formula; symmetry; system; functional; remark; result; experiment
Al8N5P3; P3m1; Pb substituting for Al (site 5 of 8), 4.17% Pb; PBE; -; "lattice constant a 3.427 Å; lattice constant c 22.25 Å; mean distance from the doped site to its 4 nearest neighbours 2.587 Å; change in volume per atom 1.730 %"; -
VCrCl6; -; sheet; SevenNet-0 (machine-learned potential); -; highest zone-centre vibration of the computed cell 317.7 cm⁻¹; -
Mg2Zn3O5; C2/m; -; MACE-MPA-0+D3(BJ) (machine-learned potential); -; formation energy -2.08 eV/atom; -
In5GaSe6; -; two-dimensional crystal; PBE+rVV10L; doubtful: it includes the strain energy of another functional's geometry; formation energy -0.44 eV/atom; -
VMn2Si; Fm-3m; (110) surface, 4.0 Å film; PBE; doubtful: it includes the strain energy of another functional's geometry; surface energy 2.54 J/m2; -
Co2CuAg; Pmm2; -; LDA; -; "density of states within about 0.4 eV of the Fermi level 1.127 states/eV per atom; spin polarisation near the Fermi level -67.97 %; largest spin moment on one atom 1.585 μB; energy of mixing from CoAg and CoCu in the P-6m2 structure 29.64 meV/atom"; -
K6Cl5Br; P2/m; -; PBE; -; shortest distance between two atoms 3.164 Å; -
corundum-type titanium sesquioxide (10-11); -; 4.2 Å thick; MACE-MPA-0 (machine-learned potential); -; surface energy 1.23 J/m2; -
In5BN4P2; P3m1; Ge-on-In substitution (GeIn) (site 1 of 5), 1 of 15 replaced; LDA; doubtful: it includes the strain energy of another functional's geometry; substitution energy 0.42 eV; -
aluminium diboride; -; film with its surfaces parallel to the (10-11) planes, around 12 Å in thickness; PBEsol; -; density of states within about 0.2 eV of the Fermi level 0.111 states/eV per atom; -
LiPSe2; Cc; -; r2SCAN; -; electron effective mass 0.40 m_e; -
LiCa2Mg2B3N6; Fmmm; -; r2SCAN; -; mean distance from Mg to its 6 nearest neighbours 2.326 Å; -
PbNbO3; Pm-3m; -; PBEsol; -; density of states within about 0.4 eV of the Fermi level 0.388 states/eV per atom; -
Sc2AlN3 (001); Immm; 13.9 Å thick; PBE; -; "mean distance to the nearest neighbour 2.108 Å; distance between the film's outermost nuclei 12.09 Å; shortest distance between two atoms 1.978 Å"; -
HfTi3 (110); P4/mmm; 10.6 Å thick; LDA; doubtful: it includes the strain energy of another functional's geometry; surface energy 1.92 J/m2; -
cadmium gallium sulfide; C2; -; PBE; -; electron effective mass 0.22 m_e; CdGa2S4 (I-4): electron mass = 0.19 m_e (single crystal, in the basal plane, 10 K, analysis of measured exciton spectra)